Calculated properties

Task: estimate the r²SCAN0 result for α-CuSCN (based on the r2SCAN crystal structure).
Answer: calculated band gap 4.56 eV
Experiment gives CuSCN (phase not stated) a band gap of 3.4 eV (p-type).

Q: What does G0W0@HSE06 give for hexagonal CaZnOS (space group #186) (based on the r2SCAN crystal structure)?
A: The calculated band gap is 4.81 eV.
As measured, it has an optical gap of 4.5 eV (the peak of the host exciton's band, not its onset, at 10 K, by luminescence excitation spectroscopy, on a powder).

Task: estimate the B3LYP result for monoclinic Rb2Zn3(SeO3)4 (space group #14).
Answer: calculated band gap 5.94 eV

Q: What does HSE06+D3 give for monoclinic LiN3 (space group #12)?
A: The calculated band gap is 5.06 eV.

Q: What does r²SCAN0 give for 1:2 ordered perovskite Ba3MgTa2O9 (based on the r2SCAN crystal structure)?
A: The calculated band gap is 5.97 eV.

Task: estimate the PBE+D3 result for orthorhombic SrGa2S4 (space group #70).
Answer: calculated band gap 2.85 eV
Experiment gives it a band gap of 4.4 eV (orthorhombic).

Task: estimate the PBE+D3 result for yttrium iron garnet (Y3Fe5O12).
Answer: calculated band gap 0.62 eV
As measured, Y3Fe5O12 (Ia-3d) has a band gap of 3.0 eV.

Q: What does G0W0@r²SCAN, plus r²SCAN's shift by spin-orbit coupling give for monoclinic Rb3Ta2AsS11 (space group #9) (geometry optimized at the r²SCAN+rVV10 level)?
A: The calculated band gap is 3.29 eV.
When it is measured, the optical gap is 2.21 eV (powder, electronic absorption spectroscopy).